First-principles data

DFT (PBEsol) predicts that NaYSe2 (space group #166) has a G_Hill of 26.49 GPa, an isotropic Young's modulus in the Voigt–Reuss–Hill (VRH) scheme of 65.50 GPa, a c11 of 91.87 GPa, a c12 of 24.33 GPa and a c13 of 22.66 GPa. DFT (PBEsol) predicts that ZnO (space group #216) has a G_Hill of 38.85 GPa, an isotropic Young's modulus in the Voigt–Reuss–Hill (VRH) scheme of 107.1 GPa, a c11 of 171.9 GPa, a c12 of 134.4 GPa and a c44 of 62.99 GPa. Experiment gives ZnO (P63mc) a shear modulus of 45.6 GPa (polycrystal, 298 K, density 5700 kg/m3, read from graph). Experiment gives ZnO (wurtzite, P63mc) a Young's modulus of 124 GPa. DFT (PBEsol) gives K4H3Br (space group #221) a G_Hill of 9.59 GPa, an isotropic Young's modulus in the Voigt–Reuss–Hill (VRH) scheme of 23.73 GPa, a maximum zone-centre phonon frequency ω_max of the modelled cell of 492.1 1/cm, a mixing enthalpy with respect to Fm-3m KBr and Fm-3m KH of 67.02 meV per atom, a ν_VRH of 0.237 and a polycrystalline longitudinal sound velocity of 3.949 km/s. DFT (PBEsol) predicts that MgO has a G_Hill of 125.0 GPa, an isotropic Young's modulus in the Voigt–Reuss–Hill (VRH) scheme of 296.5 GPa, a c11 of 292.0 GPa, a c12 of 90.36 GPa and a c44 of 144.2 GPa. Measurements on it find a shear modulus of 130.3 GPa (cubic), a Young's modulus of 320 GPa (cubic), a C11 of 297.8 GPa (periclase, single crystal, 298 K), a C12 of 95.1 GPa (periclase, single crystal, 298 K) and a C44 of 155 GPa (rocksalt (cubic periclase), single crystal, 300 K, Brillouin light scattering). PET-OMAD-S (machine-learned potential) predicts that B32 LiAl has a G_Hill of 32.25 GPa, an isotropic Young's modulus in the Voigt–Reuss–Hill (VRH) scheme of 78.74 GPa, a c11 of 68.52 GPa, a c12 of 36.21 GPa, a c44 of 51.08 GPa and a ν_VRH of 0.221. DFT (PBEsol) gives IrAsSe (space group #198) a G_Hill of 106.0 GPa, an isotropic Young's modulus in the Voigt–Reuss–Hill (VRH) scheme of 264.4 GPa, a c11 of 360.5 GPa, a c12 of 82.02 GPa and a c44 of 88.15 GPa. DFT (PBEsol) predicts that rock-salt MgTe has a G_Hill of 33.29 GPa, an isotropic Young's modulus in the Voigt–Reuss–Hill (VRH) scheme of 81.80 GPa, a c11 of 100.4 GPa, a c12 of 25.10 GPa and a c44 of 30.66 GPa. MACE-MPA-0 (machine-learned potential) gives RbO3Cl (space group R3m) (remark: doubtful: it relaxed to a cell whose proportions differ from the given one's by over 8%) a G_Hill of 10.53 GPa, an isotropic Young's modulus in the Voigt–Reuss–Hill (VRH) scheme of 26.78 GPa, a c11 of 43.71 GPa, a c12 of 15.16 GPa, a c13 of 14.60 GPa and a c33 of 18.27 GPa. DFT (PBEsol) gives InN (uniaxial strain ε = +1% along [0001]) a G_Hill of 54.01 GPa, an isotropic Young's modulus in the Voigt–Reuss–Hill (VRH) scheme of 142.6 GPa, a c11 of 211.4 GPa, a c12 of 103.5 GPa, a c13 of 83.87 GPa and a c33 of 225.2 GPa. Measurements on InN (P63mc) find a C11 of 225 GPa (film, grazing-incidence inelastic x-ray scattering), a C13 of 108 GPa (film, grazing-incidence inelastic x-ray scattering) and a C33 of 265 GPa (film, grazing-incidence inelastic x-ray scattering). Measurements on unstrained InN (wurtzite, P63mc) find a C12 of 104 GPa (300 K). r2SCAN meta-GGA predicts that chalcopyrite Ga0.5Al0.5As (space group #122) has a G_Hill of 45.81 GPa, an isotropic Young's modulus in the Voigt–Reuss–Hill (VRH) scheme of 114.3 GPa, a c11 of 117.7 GPa, a c12 of 54.16 GPa and a c13 of 54.20 GPa. SevenNet-0 (machine-learned potential) gives Hf3MoN4 (space group P-6m2) a G_Hill of 83.23 GPa, an isotropic Young's modulus in the Voigt–Reuss–Hill (VRH) scheme of 225.9 GPa, a c11 of 340.2 GPa, a c12 of 195.5 GPa, a c13 of 213.6 GPa and a c33 of 487.7 GPa. PET-OMAD-S (machine-learned potential) gives TiAl3 (space group #65) a G_Hill of 54.71 GPa, an isotropic Young's modulus in the Voigt–Reuss–Hill (VRH) scheme of 138.8 GPa, a ν_VRH of 0.268, a polycrystalline longitudinal sound velocity of 7.156 km/s, an isotropic aggregate VS of 4.026 km/s and a Debye temperature from elastic wave velocities of 531.0 K. In the lab, TiAl3 (I4/mmm) shows a Poisson's ratio of 0.18. In the lab, TiAl3 (tI8, I4/mmm) shows a shear modulus of 93 GPa (polycrystal, average of single-crystal constants). In the lab, TiAl3 (I4/mmm) shows a Young's modulus of 215 GPa and a Debye temperature of 681 K (single crystal, 295 K, from elastic constants, ultrasonic velocities). DFT (PBEsol) predicts that Cu3ScGa2O6 (space group #12) has a G_Hill of 53.02 GPa, an isotropic Young's modulus in the Voigt–Reuss–Hill (VRH) scheme of 143.1 GPa, a maximum zone-centre phonon frequency ω_max of the modelled cell of 697.3 1/cm, a mixing enthalpy with respect to R-3m CuGaO2 and R-3m CuScO2 of 27.50 meV per atom, a ν_VRH of 0.349 and a polycrystalline longitudinal sound velocity of 6.351 km/s. DFT (PBEsol) gives ordered Mg0.5Hg0.5Se (space group #156) a G_Hill of 13.75 GPa, an isotropic Young's modulus in the Voigt–Reuss–Hill (VRH) scheme of 37.71 GPa, a c11 of 70.13 GPa, a c12 of 43.36 GPa and a c13 of 34.75 GPa. DFT (PBEsol) predicts that ordered Cs0.25K0.75F (space group #221) has a G_Hill of 14.91 GPa, an isotropic Young's modulus in the Voigt–Reuss–Hill (VRH) scheme of 38.41 GPa, a maximum zone-centre phonon frequency ω_max of the modelled cell of 240.7 1/cm, a mixing enthalpy with respect to Fm-3m CsF and Fm-3m KF of 45.90 meV per atom, a ν_VRH of 0.288 and a polycrystalline longitudinal sound velocity of 3.962 km/s. PET-OMAD-S (machine-learned potential) gives MoSi2-type OsAl2 a G_Hill of 118.8 GPa, an isotropic Young's modulus in the Voigt–Reuss–Hill (VRH) scheme of 293.8 GPa, a c11 of 286.2 GPa, a c12 of 147.2 GPa, a c13 of 125.5 GPa and a c33 of 304.7 GPa.